Task: estimate the SOGGA result for HgZn3S2Se2 (Pm).
Answer: energy of formation -0.54 eV/atom

Q: What does PBEsol+SOC give for anti-ThCr2Si2-type BiGd2O2 (uniaxial strain ∥ [001]: +0.5%)?
A: The density of states within about 0.2 eV of the Fermi level is 0.153 states/eV per atom, the largest spin moment on one atom is 6.724 μB and the largest orbital moment on one atom, in size is 0.033 μB.

Task: estimate the MACE-MPA-0 (machine-learned potential) result for GaRuSr (P4/nmm).
Answer: energy of formation -0.30 eV/atom

Q: What does GGA-PBEsol give for InAlSTe (Pm)?
A: The volume is 25.5 Å³/atom.

Q: What does r²SCAN give for rock-salt ZnO (Fm-3m) (+1% strain along [001], no Poisson relaxation) (remark: without LO-TO splitting)?
A: The top optical phonon is 242 cm-1.
Measurements on ZnO (P63mc) find a highest zone-centre phonon of 552 cm⁻¹ (the silent B1 mode, at 10 K, by inelastic neutron scattering, on a single crystal).

Task: estimate the SevenNet-l3i5 (machine-learned potential) result for Al2Ru3Si (Cmmm).
Answer: volume 13.3 Å³/atom

Task: estimate the GGA-PBEsol result for Ni3Ca2 (P-3m1).
Answer: lowest optical phonon at the zone centre (negative if imaginary) 84.05 cm⁻¹

Q: What does GGA-PBEsol give for LuLaC2 (R-3m) (remark: without LO-TO splitting)?
A: The top optical phonon is 422 cm-1.

Q: What does rVV10 give for DyGeTe3 (P-31m)?
A: The spin polarisation near the Fermi level is -74.48 % and the largest spin moment on one atom is 4.702 μB.

Q: What does GGA-PBEsol give for Ag5Mg (P-62m)?
A: The resistivity times mean free path, ρλ (along c) is 9.130 10⁻¹⁶ Ω m².

Task: estimate the GGA-PBEsol result for Au5SiP (P4/mmm) (remark: without LO-TO splitting).
Answer: top optical phonon 219 cm-1

Task: estimate the DD-r2SCANH result for Al4GaN5 (I4/m).
Answer: calculated band gap 5.45 eV

Q: What does HISS give for TaNb3AsBi3 (Pmm2) (uniaxial strain ∥ [010]: -1.2%)?
A: The calculated band gap is 0.00 eV.

Q: What does GGA-PBEsol give for β-TaNO (biaxial ε∥ = -0.8%, (010) plane)?
A: The calculated band gap is 1.79 eV.
Experiment gives unstrained TaNO (P21/c) a band gap of 2.4 eV.

Q: What does r2SCAN+rVV10 give for Co2Si (Fm-3m) (biaxial ε∥ = +1%, (001) plane)?
A: The volume is 11.9 Å³/atom.
Measurements on unstrained Co2Si (Pnma) find a volume of 10.89 Å³/atom (diffraction).

Q: What does GGA-PBEsol give for CoRh2Pd (I-4m2)?
A: The longitudinal speed of sound in a polycrystal is 5.812 km/s, the transverse speed of sound in a polycrystal is 3.147 km/s and the elastic Debye temperature is 443.2 K.